Calculated properties

| compound | symmetry | system | method | result | experiment |
|---|---|---|---|---|---|
| B1 scandium monosulfide | - | - | rev-vdW-DF2 | volume 17 Å³/atom | volume = 17.23 Å³/atom (diffraction) |
| tetragonal B₂Te₅(100) | I4/m | 4.0 Å slab | PBE+D3(BJ) | vacuum work function 5.1 eV | - |
| monoclinic CsSrGa₄H₄ | P2/m | neutral interstitial C, supercell of 40 atoms | AM05 | density of states within about 0.4 eV of the Fermi energy 0.128 states/eV per atom | - |
| monoclinic CaCdI₄ | P2/m | - | r2SCAN+rVV10 | calculated min. direct gap 2.843 eV | - |